Simulation summary

formula	space group	case	measured	functional	formation enthalpy [eV atom⁻¹]
VInF$_{3}$	Pm$\bar{3}$m	-	-	r2SCAN+rVV10	-2.56
CuAu	I41/amd	-	CuAu (P4/mmm): formation enthalpy = -18 kJ/mol	r²SCAN	-0.03
Mg15OsBr6Cl26	R-3m	-	-	r2SCAN+rVV10	-2.00
half-Heusler RuZrTe	-	-	-	r²SCAN	-0.83
GaZnCa$_{2}$AsO$_{3}$	P4/nmm	-	-	r²SCAN	-2.09
Ga$_{11}$Bi$_{12}$AgO$_{48}$	C2/m	no spin	-	HSE	-1.08
Al$_{2}$BiS$_{4}$	P4/nnc	-	-	r²SCAN	-1.03
Sn$_{4}$Sr$_{2}$Ba$_{3}$O$_{13}$	Cmcm	-	-	r2SCAN+rVV10	-2.60
Ni$_{12}$ZrHf$_{11}$	Imm2	-	-	r²SCAN	-0.50
GaRhTi$_{6}$	P4/mmm	-	-	r²SCAN	-0.35
AgLaTe$_{2}$	R$\bar{3}$m	-	-	r2SCAN+rVV10	-1.10
Co7Ni2	P-31m	-	-	r²SCAN	0.01
Ni$_{3}$CaO$_{6}$	P6$_{3}$/m	-	-	r2SCAN+U+rVV10	-1.39
AgSbS$_{2}$	Pnma	-	AgSbS2 (phase not stated): formation enthalpy = -103 kJ/mol (298 K, EMF)	r2SCAN+D4	-0.25
Fe2W2MoO12	P-1	-	-	r2SCAN+U	-1.96
As$_{2}$O$_{5}$	C2/c	-	As2O5 (P212121): formation enthalpy = -217.9 kcal/mol (291 K)	HSE	-1.04
InSbO$_{2}$F$_{4}$	C2/m	-	-	r2SCAN+rVV10	-2.17
ZrSc$_{2}$Te$_{4}$	P2$_{1}$/m	-	-	GGA-PBEsol	-1.15
Ga$_{2}$NiSe$_{4}$	P$\bar{3}$m1	-	-	r²SCAN	-0.62
CoRh$_{2}$Ge	Fm$\bar{3}$m	-	-	r²SCAN	-0.29
ZrAgCsS$_{3}$	P2$_{1}$/m	-	-	r2SCAN+rVV10	-1.41
Rb$_{8}$Al$_{8}$O$_{17}$	P1	-	-	r²SCAN	-2.67
triclinic PtSc6Cl10	P-1, triclinic	without spin polarization	-	r2SCAN+rVV10	-2.17
Bi$_{8}$Ru$_{2}$Ti$_{18}$CsO	P$\bar{3}$m1	-	-	r2SCAN+rVV10	-0.42